Calculated properties

crystal  space group  case  expt.  method  volume per atom [Å3/atom]
B1 La1 Ni2  P6_222  -  -  DFT-PBE  14.6
trizinc diarsenide  Pn-3m  pressurized to 1.5 GPa  Zn3As2 (Pn-3m) at ambient pressure: volume = 19.61 Å³/atom (diffraction)  LAK  20.4